## hexagonal Ta₂W₃CN₄ (space group P-6m2, no. 187), +2% biaxial strain in the (11-20) plane, other dimensions held
DFT (r2SCAN) results
electronic density of states near the Fermi level (within about 0.2 eV): 0.359 states/eV per atom
mean in-plane normal stress in the tension-positive convention: 16.57 GPa

## MgZn5O6 (space group R3)
MACE-MPA-0+D3(BJ) (machine-learned potential) results
Voigt–Reuss–Hill shear modulus: 39.75 GPa
polycrystalline Young's modulus (Hill): 108.8 GPa
stiffness matrix element C11: 197.7 GPa
stiffness matrix element C12: 120.0 GPa
stiffness matrix element C13: 102.4 GPa
stiffness matrix element C33: 201.4 GPa

## cubic InF₃ (space group Pm-3m, no. 221)
LAK results
remark: doubtful: it includes the strain energy of another functional's geometry
relative energy vs. the R-3c polymorph: 24.55 meV/atom

## orthorhombic Mn₂Fe₃Pt₄Ni₃ (space group Amm2, no. 38)
MACE-MPA-0 (machine-learned potential) results
lowest Γ-point phonon frequency excluding acoustic modes (imaginary reported as negative): 73.88 cm⁻¹

## Ni2PI (space group R-3m)
MACE-MPA-0 (machine-learned potential) results
remark: doubtful: it relaxed to a cell whose proportions differ from the given one's by over 8%; without LO-TO splitting
top zone-centre optical mode: 300 cm⁻¹

## B-phase VO₂
DFT (PBEsol) results
electronic density of states near the Fermi level (within about 0.4 eV): 0.432 states/eV per atom
spin polarization ratio near the Fermi energy: 85.50 %
maximum local spin moment: 1.108 Bohr magnetons

## rhombohedral Y₄InN₅ (space group R-3m, no. 166)
DFT (r2SCAN) results
electron effective mass m*: 0.36 m_0

## orthorhombic Nb₂CS (space group Pmc2₁, no. 26), at 4.5 GPa
DFT (PBEsol) results
calculated band-gap energy: 0.00 eV
experimental value: Nb2CS (P63/mmc) at ambient pressure: band gap 0 eV (a metal, no gap)

## TaNbMo2P4 (space group Pmm2)
DFT (PBE) results
volume per atom: 15.2 Å3/atom

## rhombohedral PbSi₄C₃Ge₂ (space group R3m, no. 160)
rev-vdW-DF2 results
electronic density of states near the Fermi level (within about 0.2 eV): 0.224 states/eV per atom

## rock-salt ErSb
DFT (PBEsol) results
net magnetic moment μ: 1.35 Bohr magnetons per atom

## orthorhombic HfGeO₄ (space group Pmmm, no. 47), at 5 GPa
DFT (PBEsol) results
volume per atom: 10.8 Å3/atom
experimental value: HfGeO4 (I41/a) at ambient pressure: volume 10.34 Å³/atom (diffraction)

## Ba2NI (space group R-3m)
DFT (PBE) results
remark: without LO-TO splitting
top zone-centre optical mode: 318 cm⁻¹

## trigonal Mg₃Zn₃S₅Se (space group P3m1, no. 156), -1.5% uniaxial strain along [11-20]
LAK results
calculated minimum vertical band gap: 2.754 eV

## monoclinic SrLu₂Mn₂O₇ (space group C2/m, no. 12)
DFT (r2SCAN) results
maximum local spin moment: 3.790 Bohr magnetons

## 1T-HfSe2 (space group P-3m1), +3% biaxial strain in the (0001) plane
DFT-LDA results
volume per atom: 24.5 Å3/atom

## A-type Y₂O₃ (space group P-3m1, no. 164)
LDA+U results
volume per atom: 12.9 Å3/atom
experimental value: Y2O3 (Ia-3): volume 14.91 Å³/atom (diffraction)

## trigonal Au₂BiScO₄ (space group P-3m1, no. 164), on the lattice of Au2BiGaO4
mBJ results
directionally averaged hole effective mass (harmonic mean): 0.520 m_0

## Ge2SiC (space group Pmm2), -2% uniaxial strain along [010]
DFT (PBE) results
cell parameter a: 3.212 angstrom
lattice constant b: 3.734 angstrom
unit-cell parameter c: 5.395 angstrom
calculated density: 4.757 g/cm3
avg. NN distance r_NN: 2.073 angstrom
distance from germanium to the closest atom in its first coordination shell: 2.105 angstrom

## hexagonal ScMn₆Sn₆ (space group P6/mmm, no. 191), spins alternating (0001) planes
DFT (r2SCAN) results
net magnetic moment μ: 0.00 Bohr magnetons per atom

## wurtzite BeO (space group P6₃mc, no. 186), +2% uniaxial strain along [11-20]
DFT (PBEsol) results
calculated band-gap energy: 7.31 eV
experimental value: unstrained BeO (wurtzite, P63mc): band gap 10.6 eV

## orthorhombic ordered Sn₀.₅Ge₀.₅ (space group F222, no. 22)
DFT (r2SCAN) results
cell parameter a: 3.061 angstrom
lattice constant b: 7.704 angstrom
unit-cell parameter c: 23.60 angstrom
calculated density: 6.850 g/cm3
avg. NN distance r_NN: 2.801 angstrom
shortest Sn nearest-neighbor distance: 2.853 angstrom

## CrNbSe4, sheet, +1.2% biaxial strain in its plane
DFT (PBEsol) results
net magnetic moment μ: 0.40 Bohr magnetons per atom

## monoclinic MgCdZn₂Te₄ (space group Pm, no. 6)
PET-OMAD-S+D3(BJ) (machine-learned potential) results
volume per atom: 29.6 Å3/atom